HgCd3Se2Te2 in Cmm2, orthorhombic / DFT (LDA) / volume 29.9 Å³ per atom
MgHgS2 in P-4m2 / PET-OMAD-S (machine-learned potential) / volume 23.8 Å³ per atom
HfTiRuPtSb2 in Cc / PET-MAD-S 1.6 (machine-learned potential) / volume 20.2 Å³ per atom
Ga3AlP2N2 in Pmm2, orthorhombic / DFT (r2SCAN) / volume 15.3 Å³ per atom
Ra2SrCaBr8 in C2/m, monoclinic, uniaxially strained by +3% along [010] / DFT (r2SCAN) / volume 36.8 Å³ per atom
CsRbZn2I6 in Cm / hybrid DFT (HSE06) / volume 48.7 Å³ per atom
Hg2SSe in Pmn21 / DFT (r2SCAN) / volume 27.7 Å³ per atom
In2Al3P5 in I-4m2 / DFT (PBEsol) / volume 22.3 Å³ per atom
Sc5AgS8 in F-43m, cubic / DFT (PBEsol) / volume 21.3 Å³ per atom
Ag2ZnSiS2Se2 in Fmm2 / BEEF-vdW / volume 23.6 Å³ per atom
RbK2ScCl6 in R-3 / DFT (r2SCAN) / volume 32.1 Å³ per atom
SrAg2P in I-4m2, tetragonal / optB88-vdW / volume 24.7 Å³ per atom
RbGaH4 in F-43m, cubic, (111)-plane biaxial strain: +1% / DFT (r2SCAN) / volume 18.1 Å³ per atom
lithium zinc orthophosphate in I-4, tetragonal, uniaxially strained by +0.5% along [100] / DFT (r2SCAN) / volume 11.8 Å³ per atom [experiment: unstrained LiZnPO4 (Cc): volume = 11.97 Å³/atom (diffraction)]
AlB2-type calcium disilicide, at 10 gigapascals / HISS / volume 17.8 Å³ per atom [experiment: CaSi2 (P-3m1) at ambient pressure: volume = 22.25 Å³/atom (diffraction)]
CdAl4N4Te in R3m / DFT (r2SCAN) / volume 14.4 Å³ per atom
ZrRuC in P-62m, hexagonal / MS0 / volume 12.6 Å³ per atom
La2Y2PSbBi2 in P2/m / DFT (LDA) / volume 29.5 Å³ per atom
RbSnInBr4Cl2 in C2, monoclinic, (001)-plane biaxial strain: -1.6% / PET-OMat-S (machine-learned potential) / volume 38.5 Å³ per atom
K2MgCdBi2 in P-4m2 / DFT (PBEsol) / volume 32.9 Å³ per atom
CoNiP in P4/nmm, tetragonal / r²SCAN+rVV10 / volume 10.9 Å³ per atom
VTl2F4 in I4/mmm, tetragonal / HISS / volume 17.5 Å³ per atom
HfRuIrGa in F-43m, cubic / DFT (r2SCAN) / volume 15.3 Å³ per atom
CaPdH4 in Immm, orthorhombic / DFT (r2SCAN) / volume 10.8 Å³ per atom
B20 ruthenium monosilicide / HISS / volume 12.7 Å³ per atom
BaTaP2 in R-3m / DFT (PBEsol) / volume 21.5 Å³ per atom
Cs2LiSb in F-43m / DFT (PBEsol) / volume 36.7 Å³ per atom
Ga2AlN3 in I-4m2, tetragonal, (110)-plane biaxial strain: -1.5% / DFT (r2SCAN) / volume 10.9 Å³ per atom
Cu6SnGe in P-6m2 / hybrid DFT (HSE06) / volume 13.7 Å³ per atom
rock-salt niobium(IV) carbide, (110)-plane biaxial strain: +1% / DFT (r2SCAN) / volume 11.4 Å³ per atom [experiment: unstrained NbC (Fm-3m): volume = 11.16 Å³/atom (diffraction)]
TlMgGaI2Br4 in C2 / PET-OMAD-S+D3(BJ) (machine-learned potential) / volume 31.3 Å³ per atom
Ga4SnSb2Se in I-42m, tetragonal / DFT (PBEsol) / volume 27.6 Å³ per atom